First-principles data

europium cadmium antimonide (EuCd2Sb2) (P-3m1, no. 164), (0001) surface plane, 14.9 Å film by HSE06 (remark: doubtful) -> theoretical band-gap energy 0.49 eV [measured: bulk EuCd2Sb2 (P-3m1): band gap 0.52 eV (4 K, infrared transmission edge)]
Zr3PdPtNiAl3 (P-6, no. 174) by TPSS -> DOS within ~0.4 eV of EF 0.512 states/eV per atom
Ir2RhAl8 intermetallic (Immm, no. 71), (001) surface plane, 17.1 Å film by HSE06 (remark: doubtful: it includes the strain energy of another functional's geometry) -> E_surf 1.86 J m-2
TiMoNi2Al4 intermetallic (Pmm2, no. 25) by r2SCAN -> unit cell dimension a 2.814 Å, unit cell dimension b 4.338 Å, c-axis lattice parameter 9.046 Å
lutetium scandium zinc silicide (Lu5ScZn5Si) (Cmm2, no. 35) by PBEsol -> mean atomic volume 19.6 Å³/atom
Hf6CuZn5 (Immm) by PBEsol -> Debye characteristic temperature from elastic data 256.8 K
Cs2VF4 (I4/mmm), (100) surface, 4.2 Å film by r2SCAN (remark: not the ground state) -> valence band maximum below the vacuum level 1.42 eV
Fe2Al3 intermetallic (I4/mmm, no. 139) by PBEsol -> ΔEf -0.36 eV atom⁻¹
PdAu3Sn6 intermetallic (P21/c, no. 14) by r2SCAN -> incompressibility 66 GPa
hafnium zirconium niobium nitride (HfZr5NbN7) (R3m, no. 160), neutral v_N defect (site 3 of 7), 42-atom cell by r2SCAN -> avg. 1NN radial relaxation around the defect (+ outward, − inward) -0.033 Å, maximum host-atom displacement Δr_max 0.081 Å
ZrPd2In (Fm-3m), (110) surface, 6.9 Å film by HSE06 (remark: doubtful: the k-mesh, or the interpolation on it, may be too coarse) -> DOS within ~0.2 eV of EF 0.353 states/eV per atom
TaVPt2 intermetallic (C2/m, no. 12) by r²SCAN+D3(BJ) -> DOS within ~0.4 eV of EF 0.784 states/eV per atom, mixing energy relative to VPt and TaPt in the Pmma structure -6.889 meV per atom
Rb2TeBr4I2 (I4/m, no. 87), Se_Br defect, 1 in 20 by PBEsol -> theoretical largest eigenvalue gap in the neighborhood of the Fermi level 0.921 eV, theoretical electronic gap between occupied and empty levels 0.168 eV
barium magnesium bismuth hydride (BaMgBiH) (P3m1, no. 156), (11-20) surface plane, 12.0 Å film by SCAN -> electron affinity χ 2.85 eV
indium nickel oxide (InNiO3) (R3c, no. 161) by SCAN -> total magnetic moment per atom 0.20 μ_B/atom
magnesium lead tin selenide (MgPbSnSe3) (P3m1, no. 156), Ga_Sn defect, 1 in 4 by HISS (remark: doubtful: the moment doesn't fit the electron count, so bands are partly filled on this k-mesh) -> theoretical electronic gap between occupied and empty levels 0.000 eV, total magnetic moment per cell 0.750 μ_B, maximum local spin moment 0.215 μ_B